| Compound | Space group | Functional | Result | experiment |
|---|---|---|---|---|
| Mn₁₆SnGe | C2/m, monoclinic | hybrid DFT (HSE06) | density of states within about 0.4 eV of the Fermi energy 0.517 states/eV per atom | - |
| D022 TiAl₃ | - | DFT (r2SCAN) | compression modulus 115 GPa | bulk modulus 97 GPa (ultrasonic pulse echo) |